We ran GGA-PBE on the Hf_Ti defect in ilmenite-type cobalt titanate (on 1 of 8 sublattice sites) and found that its calculated largest energy gap near the Fermi level is 0.340 eV and its calculated E_gap (HOMO-LUMO) is 0.000 eV. In the lab, undoped CoTiO3 (R-3) shows a band gap of 2.36 eV (powder, UV-vis absorption).

When the (001) facet of fcc aluminum (t_film = 10.0 Å) is calculated with r²SCAN+D3(BJ), the density of states within about 0.2 eV of the Fermi energy is 0.436 states/eV per atom.

When Li3AlGa2O6 (space group C2/m) is calculated with GGA-PBEsol, the mean interatomic distance between aluminum and its 6 nearest neighbouring atoms is 1.931 Å and the mean interatomic distance between gallium and its 6 nearest neighbouring atoms is 1.998 Å.

When hexagonal GeO₄Ti (space group P6₃mc, no. 186) is calculated with GGA-PBEsol, the Γ-point frequency of the computational cell's topmost phonon branch is 1029 cm^-1.

When the Ge_As defect (site 2 of 3) in monoclinic AlAsInP (space group Pm, no. 6) (on 1 of 6 sublattice sites) is calculated with PET-OMat-S (machine-learned potential), the substitution energy is 1.41 eV.

We ran r²SCAN+rVV10 on triclinic NbS₄W (space group P1, no. 1) (remark: doubtful) and found that its density of states within about 0.4 eV of the Fermi energy is 0.398 states/eV per atom.

We ran MACE-MPA-0+D3(BJ) (machine-learned potential) on the (001) facet of orthorhombic TiO₂ (titanium dioxide) (space group Pnma, no. 62) (t_film = 9.0 Å) (remark: doubtful) and found that its specific surface energy is 0.96 J/m2. In experiments on TiO2 (rutile, P42/mnm), the mean surface energy is 2.2 J/m² (anhydrous surface).

We ran GGA-PBEsol on the V_Ca⁰ defect in anhydrite (calcium sulfate) (space group Cmcm, no. 63) (48 atoms per supercell) and found that its net spin magnetic moment per cell is 1.999 μB and its maximum atom-resolved spin moment is 0.108 μB.

When a sheet of TaNbS4 is calculated with optB88-vdW, the workfunction is 6.28 eV.

We ran r²SCAN on orthorhombic GeHfO₈SiZr (space group Pmmm, no. 47) and found that its average volume per atom is 10.8 Å^3/atom.

When monoclinic AgBi₂BrS₃ (space group P2₁/m, no. 11) is calculated with PBE+D3(BJ), the CBM effective mass is 0.30 mₑ.

When the (112̄0) facet of trigonal Al₂InN₃ (space group P3m1, no. 156) (t_film = 9.8 Å) is calculated with PBE0@PBE, the calculated minimum vertical band gap is 2.855 eV.

When the (100) facet of orthorhombic RhGe (rhodium germanide) (space group Pnma, no. 62) (t_film = 11.3 Å) is calculated with optB88-vdW, the workfunction is 4.75 eV.

We ran GGA-PBEsol on HfTiO4 (space group Pmc21) and found that its G_VRH is 24.14 GPa and its polycrystalline Young's modulus (Hill) is 61.74 GPa.

We ran GGA-PBEsol on tetragonal In₄K₃NaTe₈ (space group P422, no. 89) and found that its CBM effective mass is 0.23 mₑ.

We ran GGA-PBEsol on the P_O defect (site 7 of 8) in monoclinic HfO₈Ti₂Zr (space group Pm, no. 6) (on 1 of 16 sublattice sites) and found that its net spin magnetic moment per cell is 1 μB and its maximum atom-resolved spin moment is 0.380 μB.